Compound  Space group  System  Functional  Remark  Result  observed
Sn2Ge2SeTe3  Cm  +1.6% uniaxial strain along [001], other dimensions held  PBE  -  average electron effective mass 0.18 mₑ  -
RbMnZn3F9  P-6c2  -  PBE+U  -  total magnetic moment per atom 0.36 μB per atom  -
Ga3AlO6  R3  -1.5% biaxial strain in the (0001) plane  LDA  -  harmonic mean of the directional hole effective masses 1.369 mₑ  -
CaH2O2  P-3m1  +1.5% biaxial strain in the (0001) plane  PET-OMat-S+D3(BJ) (machine-learned potential)  -  strain energy 1.917 meV/atom; average in-plane normal stress (+ tensile, − compressive) 1.927 GPa  -
Mn2Fe2PdNi3  P4mm  +0.75% uniaxial strain along [001]  PBEsol  -  total magnetic moment per atom 1.84 μB per atom  -
PbZnTe2  I4/mcm  at 2 GPa  HSE03  -  calculated energy band gap 0.27 eV  -
bismuth monotelluride (BiTe)  P-3m1  -  PBE+D3(BJ)  -  bulk modulus K 41 GPa  -
PbSnHf2O6  P4/mmm  -  PET-OMAD-S (machine-learned potential)  -  volume per atom 13.8 A^3/atom  -
CoPtSi2  P4/mmm  -  r²SCAN  -  density of states within about 0.2 eV of the Fermi energy 0.605 states/eV per atom; average Fermi velocity 4.873 10⁵ m/s  -
LaPt5  P6/mmm  -  PBE  -  volume per atom 19.0 A^3/atom  volume 18.42 Å³/atom (diffraction)
WMoSe6  P4mm  -  LDA  doubtful  density of states within about 0.2 eV of the Fermi energy 0.321 states/eV per atom  -
YLuAl2O6  I-42m  -  LDA  -  calculated direct gap E_g,dir 3.716 eV  -
Cd2Mn3O8  C2/m  -  WC  -  total magnetic moment per atom 0.69 μB per atom  -
tiemannite (mercury selenide)  -  -1.2% biaxial strain in the (111) plane  r²SCAN+rVV10  -  volume per atom 28.9 A^3/atom  unstrained HgSe (F-43m): volume 27.98 Å³/atom (diffraction)
ZrTi2N2O  I4mm  +1% biaxial strain in the (100) plane  RPBE  -  volume per atom 11.1 A^3/atom  -
Li4AgInGe2  R-3m  -  PBEsol  -  density of states within about 0.2 eV of the Fermi energy 0.317 states/eV per atom  -
perovskite BaZrS3  Pnma  +3% biaxial strain in the (010) plane  PBE  -  average electron effective mass 0.31 mₑ  -
HfReS2Se2  P-6m2  -  PBE+D3(BJ)  -  heat of formation -0.70 eV/atom  -
PtNi2GeSi2  Pmm2  at 4 GPa  PBEsol  -  volume per atom 12.6 A^3/atom  -
InNiAu2Sn2  Immm  -  PBEsol  -  density of states within about 0.2 eV of the Fermi energy 0.447 states/eV per atom  -
Hf2TiVO8  Cm  -  PBEsol  doubtful  average electron effective mass 5.86 mₑ  -
TiGeO4  F-43m  on the lattice of SiGeO4  r²SCAN  -  lowest optical-branch frequency at the BZ center (negative for an imaginary mode) -303.2 cm^-1  -
TaNbC  P-3m1  -  MACE-MPA-0 (machine-learned potential)  -  heat of formation -0.58 eV/atom  -
Pd  Fm-3m  -  WC  -  density of states within about 0.2 eV of the Fermi energy 2.117 states/eV per atom; average Fermi velocity 2.952 10⁵ m/s  -
Fe4PtNi3  C2/m  +2% biaxial strain in the (001) plane  PBEsol  -  cell parameter a 8.993 angstrom; unit cell dimension b 5.154 angstrom; unit cell dimension c 4.357 angstrom; mass density 10.45 g/cm³; mean NN distance 2.499 angstrom; minimum distance from Pt to its nearest neighbors 2.556 angstrom  -
GaAlSb2  Cm  +3.6% uniaxial strain along [100], other dimensions held  PBEsol  -  harmonic mean of the directional hole effective masses 0.095 mₑ; strain energy 11.22 meV/atom; axial stress under uniaxial loading (tensile positive) 3.424 GPa  -
Ni4SiGe3  Pm  -1% biaxial strain in the (001) plane  PET-OMAD-S (machine-learned potential)  -  strain energy 1.768 meV/atom; average in-plane normal stress (+ tensile, − compressive) -2.262 GPa  -
PbNiCl4  C2/m  -1.5% biaxial strain in the (100) plane  rev-vdW-DF2  -  volume per atom 23.7 A^3/atom  -
Na5YSe2S2  P21  -  HSE06@PBE  -  calculated direct gap E_g,dir 3.604 eV  -
SrScB4C4  P4/m  -3% uniaxial strain along [110]  PBEsol  -  volume per atom 10.1 A^3/atom  -
NaMg4Sc  F-43m  -1.2% uniaxial strain along [111]  PBEsol  -  volume per atom 24.5 A^3/atom  -
SiGe3  P3m1  +1% biaxial strain in the (0001) plane  Tersoff (force field)  -  volume per atom 22.3 A^3/atom  -